Computed values

Lu2Cu(SO4)2(TeO3)2 (space group P-1)
functional: r²SCAN+U
average volume per atom: 14.1 A^3/atom
expt.: volume = 13.99 Å³/atom (298 K, diffraction)

AcRe$_{2}$O$_{8}$Br (space group C2/m)
functional: DFT (r2SCAN)
Re–O nearest-neighbor distance: 1.70 angstrom
Ac–O nearest-neighbor distance: 2.59 angstrom
Ac–Br nearest-neighbor distance: 3.08 angstrom

Tl$_{2}$TcI$_{4}$Cl$_{2}$ (space group C2/m)
functional: r²SCAN+rVV10 shifted to the HSE06 gap
long-wavelength limit of the optical refractive index n$_{∞}$: 2.53
electronic contribution to the dielectric constant: 6.42
refractive index n (λ = 589 nm): 3.18
long-wavelength Δn: 0.179
Δn at 589 nm: 0.673
photon energy hν at the 1 per micron onset of direct absorption: 2.03 eV

InHf$_{3}$N$_{2}$ (space group P6$_{3}$/mmc)
functional: DFT (r2SCAN)
imaginary part of the interband dielectric function at 3 eV: 13
imaginary part of the interband dielectric function at 5 eV: 6.1